First-principles data

Calculations on Rb2TeBr4I2 (I4/m) with DFT-LDA yield a c<sub>44</sub> of 7.84 GPa, an isotropic Poisson ratio (VRH) of 0.359, a longitudinal wave speed c<sub>L</sub> in a polycrystal of 2.720 km s⁻¹, a speed of sound (shear waves, polycrystal) of 1.274 km s⁻¹ and a θ<sub>D</sub> from elastic constants of 133.4 K.

With r2SCAN+D3(BJ), we obtain for a v<sub>Se</sub><sup>×</sup> center (site 1 of 8) in TiSnPt<sub>2</sub>Se<sub>8</sub> (P3m1, trigonal) (36-atom cell) a density of states within about 0.4 eV of the Fermi energy of 0.280 states/eV per atom.

With MACE-MPA-0 (machine-learned potential), we obtain for a v<sub>Ga</sub><sup>×</sup> center in Ir<sub>2</sub>ZnGa (P4/mmm, tetragonal) (32-atom cell, from the pure elements) an energy of formation of 2.73 eV.

With r2SCAN meta-GGA, we obtain for ordered Al<sub>1.5</sub>In<sub>0.5</sub>O<sub>3</sub> (C2/m, monoclinic) a volume of 9.8 Å^3/atom.

With r2SCAN+D3(BJ), we obtain for copper(III) fluoride (CuF<sub>3</sub>) (C2/m, monoclinic) a volume of 12.0 Å^3/atom.

Calculations on a Cu<sub>Pd</sub> center in YPt<sub>5</sub>Pd<sub>2</sub> (Pbam, orthorhombic) (1 in 8) with DFT (PBEsol) yield an energy of substitution of 0.08 eV.

With DFT (PBEsol), we obtain for Al at the Si position in TbFe2Si2 (I4/mmm) (1 in 10) (remark: not the ground state) a lattice constant a of 3.920 Å, a lattice parameter c of 9.440 Å, an average distance from the dopant site to its 5 nearest neighbors of 2.369 Å and a change in average atomic volume of 1.198 %.

Calculations on a neutral O interstitial in Pb2FeNbO6 (Amm2) (30-atom cell) with r2SCAN-L (remark: not the ground state) yield a density of states within about 0.4 eV of the Fermi energy of 0.178 states/eV per atom, a DOS spin polarization near E<sub>F</sub> of 11.43 %, a net spin magnetic moment per cell of 12.46 μ_B and a maximum site-projected spin moment of 3.416 μ_B.

With DFT (PBEsol), we obtain for a v<sub>Ir</sub><sup>×</sup> center in IrGaO<sub>4</sub> (I4<sub>1</sub>md, tetragonal) (24-atom cell) a density of states within about 0.4 eV of the Fermi energy of 0.554 states/eV per atom.

With DFT-LDA, we obtain for the Mg<sub>2</sub>ScSn<sub>3</sub>(0 1 0) surface (Cmmm, orthorhombic) (14.3 Å film) an E<sub>surf</sub> of 0.58 J m-2.

With HSE06 hybrid DFT, we obtain for Sr<sub>3</sub>AlO (Pm-3m, cubic) a density of states within about 0.4 eV of the Fermi energy of 0.584 states/eV per atom, a polycrystalline shear modulus in the Voigt-Reuss-Hill approximation of 12.20 GPa, a Young's modulus E in the Hill approximation of 33.38 GPa, a c<sub>11</sub> of 43.46 GPa, a c<sub>12</sub> of 41.70 GPa and a c<sub>44</sub> of 36.53 GPa.

With HSE12s, we obtain for a neutral Mo vacancy in Ti4MoRu3 (P4/mmm) (32-atom cell) a density of states within about 0.4 eV of the Fermi energy of 0.398 states/eV per atom.

With HSEsol, we obtain for a neutral Mo-on-Nb antisite (site 1 of 2) in TaNb3Mo4 (Pmmm) (32-atom cell) a density of states within about 0.4 eV of the Fermi energy of 0.562 states/eV per atom.

Calculations on Mg6IrPd2 (P-3m1) with DFT (PBEsol) yield a bulk modulus B<sub>0</sub> of 75 GPa.

Calculations on VMo<sub>3</sub>B<sub>4</sub> (Pm, monoclinic) with optB88-vdW (remark: doubtful: it includes the strain energy of another functional's geometry) yield an E<sub>form</sub> of -0.53 eV/atom.

Calculations on a Sn<sub>In</sub> center in Cu<sub>2</sub>InBi<sub>2</sub>Se<sub>2</sub>O<sub>4</sub> (I4/mmm, tetragonal) (1 in 4) with rVV10 (remark: doubtful: the cell's symmetry or starting geometry may have kept it from a lower structure) yield an average distance from the dopant site to its 8 nearest neighbors of 2.287 Å.

Calculations on the tetragonal thallium monosulfide(1 0 1) surface (I4/mcm, tetragonal) (7.7 Å film) with DFT-LDA yield a calculated band gap of 1.20 eV. As measured, bulk TlS (I4/mcm) has a band gap of 0.96 eV (single crystal, thermal gap from intrinsic conductivity normal to the cleavage plane).

With optB86b-vdW, we obtain for the TiVMoCo(1 1 0) surface (P4mm, tetragonal) (4.3 Å film) (remark: doubtful: it includes the strain energy of another functional's geometry) an E<sub>surf</sub> of 2.53 J m-2.

Calculations on a (10-10) slab of sodium azide (NaN<sub>3</sub>) (R-3m, rhombohedral) (5.3 Å film) with PET-OMat-S (machine-learned potential) yield an E<sub>surf</sub> of 0.42 J m-2.

Calculations on a Hg<sub>Ag</sub> center in Mg<sub>3</sub>La<sub>4</sub>Ag (P4/mmm, tetragonal) (1 in 4) with DFT-LDA (remark: doubtful: it includes the strain energy of another functional's geometry) yield an energy of substitution of -0.70 eV.

With PET-OMAD-S (machine-learned potential), we obtain for La4Te3S5 (P2) a volume of 26.0 Å^3/atom.

With r2SCAN meta-GGA, we obtain for the TaZn<sub>3</sub>(10-10) surface (P6<sub>3</sub>/mmc, hexagonal) (11.9 Å film) a mean distance to the closest neighbouring atom of 2.659 Å, a film thickness t from the outermost nuclear positions of 11.05 Å and a minimum interatomic distance of 2.616 Å.

Calculations on a (010) film of PdNiSn (about 9 Å thick (on the ordered crystal's own axes)) with GAM yield a density of states within about 0.2 eV of the Fermi energy of 0.594 states/eV per atom.

With r2SCAN+SOC, we obtain for TiNb<sub>4</sub>C<sub>4</sub> (I4/m, tetragonal) an E<sub>form</sub> of -0.79 eV/atom.

With mBEEF, we obtain for ordered Ba<sub>0.5</sub>Ca<sub>0.5</sub>ZnGe (P-3m1, trigonal) a density of states within about 0.4 eV of the Fermi energy of 0.220 states/eV per atom.

With TASK, we obtain for the YB<sub>2</sub>C<sub>2</sub>(1 0 1) surface (I4/mcm, tetragonal) (12.7 Å film) an electron work function of 2.46 eV.

With HISS, we obtain for the La<sub>6</sub>IrSn<sub>2</sub>(10-10) surface (P-62m, hexagonal) (7.3 Å film) a density of states within about 0.2 eV of the Fermi energy of 0.849 states/eV per atom.

Calculations on a (001) film of niobium (Nb) (about 14 Å thick, with Ti for the outermost Nb) with DFT (PBEsol) yield an electron work function of 4.12 eV.

With r2SCAN meta-GGA, we obtain for a v<sub>Br</sub><sup>×</sup> center in vacancy-ordered double perovskite cesium tellurium bromide (Fm-3m, cubic) (36-atom cell, from the pure elements) an energy of formation of 1.70 eV.

With HSE06 hybrid DFT, we obtain for TaCuGaAl (Pmmm) a density of states within about 0.4 eV of the Fermi energy of 0.192 states/eV per atom.

Calculations on Ti<sub>2</sub>TaSn (P4/mmm, tetragonal) with PET-OMat-S (machine-learned potential) yield an E<sub>form</sub> of -0.26 eV/atom.

Calculations on a Va<sub>Zr</sub><sup>×</sup> center (next to 5 Ni, 7 V and 4 Zr) in ZrVNi (Amm2, orthorhombic) (36-atom cell, from the pure elements) with MS1 (remark: doubtful: it includes the strain energy of another functional's geometry) yield an energy of formation of 3.27 eV.